Computed values

| crystal | symmetry | system | experimental value | functional | remark | result |
|---|---|---|---|---|---|---|
| Pb2SnMgSe4 | No. 6 | - | - | HSE | - | calculated direct gap E_g,dir 1.891 eV |
| tetragonal LaVO4 | No. 141 | - | - | DFT-LDA | - | calculated direct gap E_g,dir 3.061 eV |
| In2Al3As3Sb2 | No. 44 | - | - | HSE | - | calculated direct gap E_g,dir 1.032 eV |
| Ba2ZrSnO6 | No. 225 | - | BaZr0.5Sn0.5O3 (alloy, Pm-3m): band gap = 4.2 eV (UV-vis diffuse reflectance at room temperature) | SCAN+rVV10 | - | calculated direct gap E_g,dir 4.870 eV |
| Al4S4BrClI2 | No. 1 | - | - | PBEsol+D3 | - | calculated direct gap E_g,dir 1.601 eV |
| ScBr2I | No. 12 | - | - | HISS | - | calculated direct gap E_g,dir 0.919 eV |
| K2BaSnI6 | R3 | -0.8% uniaxial strain along [11-20] | - | HSE | - | calculated direct gap E_g,dir 3.660 eV; strain energy E_s 0.095 meV/atom; axial stress under uniaxial loading (tensile positive) -0.077 GPa |
| MgCN2 | No. 194 | - | - | HLE17 | - | calculated direct gap E_g,dir 4.566 eV |
| AlSe | No. 12 | - | - | HSE06+D3(BJ) | - | calculated direct gap E_g,dir 2.856 eV |
| MgAl2O4 spinel | Fd-3m | +2% uniaxial strain along [110] | - | HISS | - | calculated direct gap E_g,dir 8.191 eV |
| Cs2TiSe3 | Cmcm | -1% biaxial strain in the (010) plane | - | SG4 | - | calculated direct gap E_g,dir 0.651 eV |
| hexagonal delafossite ScCuO2 | - | uniaxial strain ∥ [1-100]: -3% | unstrained ScCuO2 (3-layer polytype, R-3m): optical gap = 3.88 eV (powder, UV-vis absorption spectra) | HSE | - | calculated direct gap E_g,dir 3.706 eV |
| BiS2 | No. 12 | - | - | SCAN | - | calculated direct gap E_g,dir 1.509 eV |
| SnSi7 | No. 121 | - | - | M11 | - | calculated direct gap E_g,dir 5.166 eV |
| MgZn3S2Te2 | No. 5 | uniaxial strain ∥ [100]: +1.6% | - | HSE | - | calculated direct gap E_g,dir 2.619 eV; strain energy E_s 1.100 meV/atom; axial stress under uniaxial loading (tensile positive) 0.891 GPa |
| Ga3AlPSb3 | No. 8 | - | - | HSE | - | calculated direct gap E_g,dir 0.752 eV |
| Cu2In2S3Te | C2 | +3.6% shear strain between [100] and [010] | - | GGA-PBEsol | doubtful: the gap is so narrow that the bands may be crossed or inverted | calculated direct gap E_g,dir 0.080 eV |
| ScGa2AlN4 | P3m1 | -1.5% biaxial strain in the (0001) plane | - | HSE | - | calculated direct gap E_g,dir 3.805 eV |
| Na3PSe3S | R3m | - | - | GGA-PBEsol | - | calculated direct gap E_g,dir 1.161 eV |
| ZnAlBS4 | No. 82 | - | - | LDA+U | - | calculated direct gap E_g,dir 2.852 eV |
| GeSiO4 | No. 65 | fixed SnSiO4 cell | - | HSE | - | calculated direct gap E_g,dir 3.046 eV |
| CaAgSI | No. 166 | - | - | HSE06+D3 | - | calculated direct gap E_g,dir 2.665 eV |
| BaSr5Si2O10 | No. 42 | biaxial ε_∥ = -3.6%, (001) plane | - | HSE | - | calculated direct gap E_g,dir 5.281 eV |
| Ti2Ge5C7 | R3m | +1.2% biaxial strain in the (0001) plane | - | r²SCAN+D3(BJ)-ATM | - | calculated direct gap E_g,dir 1.816 eV |
| KBrF2 | R-3m | - | - | HSE | - | calculated direct gap E_g,dir 4.433 eV |
| Zr2SnS6 | P-3m1 | - | - | DFT-LDA | - | calculated direct gap E_g,dir 1.484 eV |
| AgAlS2 | No. 156 | - | AgAlS2 (I-42d): band gap = 3.19 eV (single crystal, 300 K, thermoreflectance) | HSE03 | - | calculated direct gap E_g,dir 2.728 eV |
| InGa3AlN5 | No. 160 | - | - | HISS+SOC | - | calculated direct gap E_g,dir 2.673 eV |
| Mg2GeO4 | No. 121 | - | Mg2GeO4 (spinel, Fd-3m): optical gap = 5.1 eV (film, spectroscopic ellipsometry) | AM05 | - | calculated direct gap E_g,dir 3.672 eV |
| LuGeNO2 | Imma | - | - | HSE | - | calculated direct gap E_g,dir 2.896 eV |
| MgZnO2 | No. 129 | biaxial ε_∥ = -3%, (001) plane | MgZnO2 (alloy, P63mc): band gap = 4.5 eV (film) | r²SCAN | - | calculated direct gap E_g,dir 3.877 eV |
| Be3Hg2Se3Te2 | No. 8 | - | - | GW (G0W0 from PBEsol) | - | calculated direct gap E_g,dir 1.156 eV |